Ge$_{2}$SeTe (space group Pmn2$_{1}$) by HSE06 → calculated smallest direct gap 1.035 eV
BiSb (space group P21/m), -2% uniaxial strain along [001] by PBE → longest distance from Bi to its first shell of neighbours 3.492 Å, mean transverse strain 0.280 %
Cd$_{6}$S$_{5}$Se (space group P3m1) by PBE → mean electron effective mass 0.11 m_e
thallium gallium diselenide (space group I222) by PBE (remark: doubtful: the gap is so narrow that the bands may be inverted) → hole mass (harmonic mean over directions) 0.533 m_e
MgLa$_{6}$Al (space group P4/mmm), +3% [001] uniaxial strain by PBEsol → volume 30.7 Å³/atom
K$_{2}$Li$_{8}$NbSbO$_{10}$ (space group P1) by r²SCAN → calculated band gap 4.27 eV
In$_{3}$GaN$_{3}$As (space group Amm2) by GFN1-xTB (tight binding) → elastic Debye temperature 255.7 K
Sn$_{2}$CSi (space group P3m1), uniaxial ε_[0001] = +2.4%, ε$_{⊥}$ = 0 by PBE → mean distance to the nearest neighbour 2.349 Å, shortest distance from Si to its first shell of neighbours 2.535 Å, longest distance from Si to its first shell of neighbours 2.687 Å
SbVCl$_{4}$I$_{4}$ (space group Pmmm) by PBEsol (remark: doubtful: it includes the strain energy of another functional's geometry) → formation energy -0.75 eV/atom
RuMo$_{2}$Si$_{6}$ (space group P$\bar{3}$m1) by r²SCAN → density of states within about 0.2 eV of the Fermi level 0.515 states/eV per atom
ZrHf$_{3}$Si$_{8}$ (space group Cm) by SevenNet-l3i5 (machine-learned potential) → shear modulus (Hill average) 70.58 GPa, Young's modulus (Hill average) 179.2 GPa
zinc-blende silicon carbide by vdW-DF-cx (remark: without LO-TO splitting) → highest zone-center phonon frequency 803 cm-1; vs expt.: highest zone-centre phonon 797.5 cm⁻¹ (3C (zinc blende), 292 K, FTIR reflectance)
Pt$_{3}$Pd (space group Cmmm), -1% [100] uniaxial strain by PBEsol → volume 14.9 Å³/atom
ZrGeSi$_{2}$O$_{8}$ (space group C2), -1.5% (100) biaxial strain by PBEsol → longest distance from Zr to its first shell of neighbours 1.945 Å, strain normal to the (100) plane -0.244 %
Pd$_{2}$NiSi$_{6}$ (space group Immm) by optB88-vdW → formation energy -0.14 eV/atom
Si2CGe (space group P-4m2), +2% biaxial strain in the (001) plane by PBE → volume 15.6 Å³/atom
LaYAu$_{2}$Bi$_{4}$ (space group P4mm), -1% [100] uniaxial strain by PET-OMat-S (machine-learned potential) → volume 27.5 Å³/atom
ordered ReS0.5Se0.5Te (space group P3m1, trigonal) by rev-vdW-DF2 → volume 21.8 Å³/atom
ScYN$_{2}$ (space group P3m1), fixed ScInN$_{2}$ cell by PBEsol → hole mass (harmonic mean over directions) 2.135 m_e
RuPtInSb (space group Cm) by PBEsol → density of states within about 0.2 eV of the Fermi level 0.470 states/eV per atom
Hf$_{3}$Si$_{3}$N$_{8}$ (space group R3) by PET-OMAD-S (machine-learned potential) → formation energy -1.28 eV/atom
vanadium diselenide, freestanding sheet by SevenNet-0 (machine-learned potential) (remark: without LO-TO splitting) → highest zone-center phonon frequency 256 cm-1
Bi$_{2}$Sb$_{2}$S$_{3}$Te$_{2}$Se, freestanding sheet by GLLB-SC → hole mass (harmonic mean over directions) 0.327 m_e
Mg$_{10}$ZnPb (space group P$\bar{6}$2m), (0001) biaxial strain, ε$_{∥}$ = +1.5%, ε$_{⊥}$ = 0 by PBEsol → mean distance to the nearest neighbour 3.083 Å, shortest distance from Zn to its first shell of neighbours 3.031 Å, longest distance from Zn to its first shell of neighbours 3.220 Å